Computed values

Crystal	Symmetry	System	experiment	Theory	Remark	Calculated energy band gap [eV]
Fe$_{3}$Al$_{2}$Si$_{3}$O$_{12}$	Ia-3d, no. 230	-	-	HSE06+D3	D3 may have made this false	3.86
anatase TiO$_{2}$	-	-	band gap = 3.2 eV (anatase, bulk)	LAK	-	2.64
CsBi3Se5	Pnma	-	-	B3LYP	-	1.85
chiolite Na$_{5}$Al$_{3}$F$_{14}$	-	-	-	vdW-DF3-opt2	-	6.67
IrS$_{2}$	Pnma, no. 62	r²SCAN-relaxed geometry	optical gap = 0.9 eV (298 K)	r2SCAN0	-	1.88
monoclinic manganese(II) tungstate	P2/c	geometry: r2SCAN+U	-	HISS	-	4.07
CdSb	Pbca, no. 61	-	band gap = 0.45 eV (300 K, quoted from Ermanis and Miller)	r²SCAN	-	0.35
anosovite-type Ta$_{3}$N$_{5}$	-	-	-	HSE06	-	2.27
iodargyrite (AgI)	-	r2SCAN+rVV10 optimized structure	band gap = 2.8 eV	HSE06 with spin-orbit coupling	-	2.25
monoclinic GeP	-	-	band gap = 0.9 eV	HSE06	it relaxed far from the starting structure	1.85
pyrochlore AgSbO$_{3}$	-	-	band gap = 2.3 eV (powder, spectroscopic ellipsometry)	r2SCAN+rVV10, corrected for spin-orbit coupling	-	0.82
BaZnOS	Cmcm, no. 63	r²SCAN-relaxed geometry	band gap = 3.9 eV (powder, diffuse reflectance)	G0W0@r2SCAN	-	3.98
layered LiVO$_{2}$	-	-	-	vdW-DF-cx	-	0.00
K$_{2}$EuGeSe$_{5}$	P2$_{1}$/c, no. 14	-	band gap = 1.84 eV (monoclinic)	HSEsol	-	1.74
Tl$_{3}$CuNb$_{2}$Se$_{12}$	P2$_{1}$/c, no. 14	r2SCAN+rVV10 optimized structure	-	PBE0	-	2.33
Bi3O4Cl	C2/c	on the r2SCAN structure	optical gap = 2.79 eV (powder, indirect)	G0W0@HSE06	-	4.28
CuP$_{2}$	P2$_{1}$/c, no. 14	r²SCAN-relaxed geometry	band gap = 1.55 eV (optical absorption edge at room temperature)	an optimally tuned hybrid with spin-orbit coupling	-	1.38
InBr$_{3}$	C2/m, no. 12	-	-	r2SCANh	-	3.86
Cs$_{2}$ZnGe$_{3}$S$_{8}$	P2$_{1}$/c, no. 14	r2SCAN+rVV10 optimized structure	Cs2ZnGe3S8 (phase not stated): band gap = 3.32 eV	an optimally tuned hybrid with r2SCAN's spin-orbit coupling	it relaxed far from the starting structure	4.09
zincblende BSb	-	r²SCAN-relaxed geometry	-	LC-ωPBE	-	5.36
Ba2YInTe5	Cmc21	-	band gap = 1.36 eV (powder, diffuse reflectance)	vdW-DF3-opt2	-	0.58
zinc-blende CdTe	F-43m	on the r2SCAN+rVV10 structure	band gap = 1.44 eV (298 K)	r2SCAN0	-	2.47
zinc-blende GaAs	F-43m	on the r2SCAN structure	band gap = 1.42 eV (sphalerite, 298 K)	DD-RSH-CAM with spin-orbit coupling	-	1.42
spinel CdFe$_{2}$O$_{4}$	Fd-3m, no. 227	r2SCAN+U relaxed structure	band gap = 2.3 eV	PBE0	-	4.17
CsErZnTe$_{3}$	Cmcm, no. 63	r2SCAN+rVV10 optimized structure	band gap = 2.12 eV (approximate value)	G0W0@PBE	4f levels left out	2.49
CsSbSe$_{2}$	P2$_{1}$/c, no. 14	-	-	HSEsol	-	1.93
CsYTe$_{3}$O$_{8}$	R-3, no. 148	r²SCAN-relaxed geometry	-	HISS	-	5.23
Bi$_{2}$CdS$_{4}$	C2/m, no. 12	-	-	HSE06+D3	-	1.95
NaCl-type SrSe	-	r2SCAN+rVV10 optimized structure	band gap = 3.81 eV (NaCl structure, 2 K, indirect, X-Gamma)	r2SCANh	-	3.19
corundum-type Cr$_{2}$O$_{3}$	-	-	band gap = 3.5 eV (eskolaite)	r²SCAN	-	2.61
Tl4PbTe3	I4/mcm	-	band gap = 0.19 eV (tetragonal, single crystal, ellipsometry / UV-vis diffuse reflectance)	B3LYP	-	1.11
ilmenite NiTiO$_{3}$	-	r2SCAN+U relaxed structure	-	G0W0@HSE06 with spin-orbit coupling	-	4.90